PBEsol predicts that Föppl-structure LiO has a lattice constant a of 3.123 Å and a lattice constant c of 7.564 Å. In experiments on LiO (P63/mmc), a = 3.142, c = 7.65 Å (experimental geometry quoted from Föppl).

r2SCAN predicts that tin at the bismuth position (site 1 of 2) in BiO2 (space group Pnna, orthorhombic) (1-in-16 replacement) has a lattice constant a of 5.751 Å, a lattice constant b of 11.97 Å, a lattice constant c of 5.133 Å, a mean distance from the doped site to its 6 nearest neighbours of 2.146 Å and a change in volume per atom of -1.265 %.

r2SCAN predicts that MgZr3Rh4 (space group R-3m) has a lattice constant a of 4.595 Å, a lattice constant c of 22.47 Å, a density of 8.604 g/cm³, a mean distance to the nearest neighbour of 2.758 Å and a shortest distance between two atoms of 2.717 Å.

HSE06 gives ruthenium at the tantalum position in Na3TaS4 (space group I-42m, tetragonal) (1-in-5 replacement) a lattice constant a of 6.189 Å, a lattice constant c of 11.79 Å, a mean distance from the doped site to its 4 nearest neighbours of 2.182 Å and a change in volume per atom of -0.735 %.